{"compound": "ordered ZnS0.5Se0.5", "space_group": "Pmc21", "method": "PET-OMat-S+D3(BJ) (machine-learned potential)", "volume [Å³/atom]": 21.0}
{"compound": "BaSrTiSnO6", "space_group": "Pmmm", "system": "under biaxial strain of -1.2% in the (100) plane", "method": "DFT (LDA)", "longest distance from Sr to its first shell of neighbours [Å]": 2.791, "strain normal to the (100) plane [%]": 0.780}
{"compound": "Sr2HgB2O6", "space_group": "R-3m", "method": "MACE-MPA-0 (machine-learned potential)", "remark": "without LO-TO splitting", "top optical phonon [cm-1]": 1150}
{"compound": "PtCu2Al", "space_group": "R3m", "method": "DFT-PBEsol", "volume [Å³/atom]": 12.9}
{"compound": "anti-rutile dititanium nitride", "system": "under biaxial strain of -0.8% in the (001) plane", "method": "rSCAN", "calculated band gap [eV]": 0.00}
{"compound": "silver iron oxide (AgFeO2)", "space_group": "Cmcm", "method": "B3LYP", "net moment [μB/atom]": 0.00}
{"compound": "Zn7S5Se2", "space_group": "I-4m2", "method": "Stillinger-Weber (force field)", "volume [Å³/atom]": 20.7}
{"compound": "SnWO5", "space_group": "Pm", "system": "+1% biaxial strain in the (001) plane, other dimensions held", "method": "PBE0@PBE", "calculated smallest direct gap [eV]": 3.369}
{"compound": "LiNbO2S", "space_group": "Cc", "method": "DFT-PBE", "remark": "doubtful", "mean electron mass [m_e]": 1.09}
{"compound": "CsBa2AsBr2", "space_group": "P-6m2", "system": "+0.75% biaxial strain in the (0001) plane", "method": "DFT-PBE", "strain normal to the (0001) plane [%]": -0.379}
{"compound": "ordered Mg0.5Zn0.5O", "space_group": "R3m", "system": "under biaxial strain of -1.5% in the (10-10) plane", "method": "DFT-PBEsol", "remark": "doubtful", "hole mass (harmonic mean over directions) [m_e]": 0.711}
{"compound": "TaNbW2O8", "space_group": "Cmm2", "system": "-1% biaxial strain in the (010) plane", "method": "DFT-r2SCAN", "density of states within about 0.4 eV of the Fermi level [states/eV per atom]": 0.331, "energy relative to the unstrained cell [meV/atom]": 5.255, "mean in-plane stress, positive in tension [GPa]": -7.100}
{"compound": "HfZrO4", "space_group": "P-4m2", "method": "GLLB-SC", "mean electron mass [m_e]": 1.14}
{"compound": "B2 NiZn", "system": "-3.6% strain along [001], no Poisson relaxation", "method": "MACE-MPA-0 (machine-learned potential)", "remark": "without LO-TO splitting", "top optical phonon [cm-1]": 239}
{"compound": "W2ZrS6", "space_group": "P3m1", "system": "-1% biaxial strain in the (0001) plane", "method": "GFN1-xTB (tight binding)", "density of states within about 0.2 eV of the Fermi level [states/eV per atom]": 0.138, "energy relative to the unstrained cell [meV/atom]": 2.428, "mean in-plane stress, positive in tension [GPa]": -2.205}
{"compound": "ordered InAs0.5Sb0.5", "space_group": "P3m1", "system": "under 1.5 GPa", "experiment": "InAs0.5Sb0.5 (alloy, zinc blende, F-43m): band gap = 0.11 eV (film, 5 K, magneto-infrared transmission)", "method": "DFT-r2SCAN", "calculated band gap [eV]": 0.00}
{"compound": "Ti2AlAs3", "space_group": "P-6m2", "method": "DFT-PBEsol", "volume [Å³/atom]": 17.4}
{"compound": "Nb2TaCN2", "space_group": "P3m1", "method": "DFT-PBEsol", "density [g/cm³]": 10.39, "mean distance to the nearest neighbour [Å]": 2.213, "lattice constant a [Å]": 2.963, "lattice constant c [Å]": 8.552, "mean distance from the Ta site to its 6 nearest neighbours [Å]": 2.234}
{"compound": "HgZn5Se6", "space_group": "Pm", "system": "+2% biaxial strain parallel to (001), zero out-of-plane strain", "method": "SevenNet-l3i5 (machine-learned potential)", "energy relative to the unstrained cell [meV/atom]": 7.332, "mean in-plane stress, positive in tension [GPa]": 2.268}
{"compound": "Ca3ZrSn2O9", "space_group": "Cmmm", "method": "DFT-r2SCAN", "remark": "doubtful", "hole mass (harmonic mean over directions) [m_e]": 1.206}
{"compound": "ordered Ga0.5Al0.5Ru", "space_group": "Fm-3m", "method": "DFT-r2SCAN", "remark": "without LO-TO splitting", "top optical phonon [cm-1]": 322}
{"compound": "Tl3AsSe2S", "space_group": "Cm", "system": "under biaxial strain of +1.5% in the (001) plane", "method": "HSE06@PBE", "calculated band gap [eV]": 0.75}
{"compound": "Ru2IrNi2Al5", "space_group": "P4mm", "method": "DFT-PBEsol", "calculated band gap [eV]": 0.00}
{"compound": "ScTeCl", "system": "sheet, uniaxial strain of +1% parallel to the shortest primitive vector", "method": "DFT-PBEsol", "electron affinity [eV]": 4.96}
{"compound": "AlWRu", "space_group": "I4mm", "system": "under 16 GPa", "method": "DFT-PBE", "density [g/cm³]": 12.66, "mean distance to the nearest neighbour [Å]": 2.566, "mean distance from the Ru site to its 12 nearest neighbours [Å]": 2.690}
{"compound": "BaSrZr2O6", "space_group": "Amm2", "system": "+1.12% shear strain between [100] and [010]", "method": "DFT-PBE", "remark": "doubtful", "hole mass (harmonic mean over directions) [m_e]": 1.333}
{"compound": "K2HgSnBr6", "space_group": "P4/mmm", "system": "on the lattice of K2HgSnCl6", "method": "DFT-PBE", "mean distance to the nearest neighbour [Å]": 2.906, "mean distance from the Br site to its 2 nearest neighbours [Å]": 2.725}
{"compound": "Cs2PbSnICl5", "space_group": "Pmmm", "method": "rSCAN", "remark": "doubtful: it includes the strain energy of another functional's geometry", "energy of formation [eV/atom]": -1.57}
{"compound": "4H-zinc(II) sulfide", "experiment": "ZnS (F-43m): highest zone-centre phonon = 277 cm⁻¹ (Raman scattering at room temperature)", "method": "Stillinger-Weber (force field)", "remark": "without LO-TO splitting", "top optical phonon [cm-1]": 474}
{"compound": "NbZrCN", "space_group": "P4/mmm", "system": "under uniaxial strain of -1.5% in the [100] direction", "method": "DFT-PBEsol", "volume [Å³/atom]": 11.3}
{"compound": "GeSi2N4", "space_group": "P21/m", "system": "under biaxial strain of -1.6% in the (001) plane", "method": "DFT-PBE", "longest distance from N to its first shell of neighbours [Å]": 1.854, "strain normal to the (001) plane [%]": 1.147}
{"compound": "Fe2PBi", "space_group": "P-6m2", "system": "under 5 GPa", "method": "DFT-PBEsol", "net moment [μB/atom]": 0.47}